Simulation summary

Compound	Space group	Case	experiment	Theory	Remark	Highest zone-center phonon frequency [cm⁻¹]
cubic LiZnP	F-43m	-	highest zone-centre phonon = 363 cm⁻¹ (Raman scattering)	PBEsol	without LO-TO splitting	379
NaCl-type BaS	-	+2.4% biaxial strain parallel to (001)	unstrained BaS (Fm-3m): highest zone-centre phonon = 150 cm⁻¹ (infrared reflection TO mode)	PBE	without LO-TO splitting	151
cubic CoSe2	Pa-3	-	-	PET-OMAD-S (machine-learned potential)	without LO-TO splitting	256
trigonal HfMoC	P3m1	-	-	PBEsol	without LO-TO splitting	632
ZnGeN2	R3m	-	ZnGeN2 (Pna21): highest zone-centre phonon = 785.9 cm⁻¹ (single crystal, polarized micro-Raman)	PBEsol	without LO-TO splitting	769
rocksalt NaF	-	-3% [110] uniaxial strain	unstrained NaF (Fm-3m): highest zone-centre phonon = 250.5 cm⁻¹	PBEsol	without LO-TO splitting	269
rorisite (CaFCl)	-	-	-	PET-OMAD-S (machine-learned potential)	without LO-TO splitting	335
zincblende ZnS	-	-	highest zone-centre phonon = 278 cm⁻¹ (at 16 K, by Raman scattering)	PBE	without LO-TO splitting	263
L1₁-ordered PtCu	-	+3% [0001] uniaxial strain	-	SevenNet-0 (machine-learned potential)	without LO-TO splitting	211
hexagonal TaB2	-	-3% biaxial strain in (11-20), no Poisson relaxation	-	r2SCAN	without LO-TO splitting	911
cubic TiAg2In	Fm-3m	-	-	LDA	without LO-TO splitting	187
tetragonal RbO2	I4/mmm	-	-	PET-OMAD-S (machine-learned potential)	without LO-TO splitting	1187
PtAu	R-3m	-	-	EAM (force field)	without LO-TO splitting	144
δ′-NbN	-	-1% biaxial strain parallel to (0001)	-	PBEsol	without LO-TO splitting	670
CsCl-type ZnY	-	-	-	PET-OMat-S (machine-learned potential)	without LO-TO splitting	137
orthorhombic NbWMo2	Cmmm	-	-	PET-OMat-S (machine-learned potential)	without LO-TO splitting	244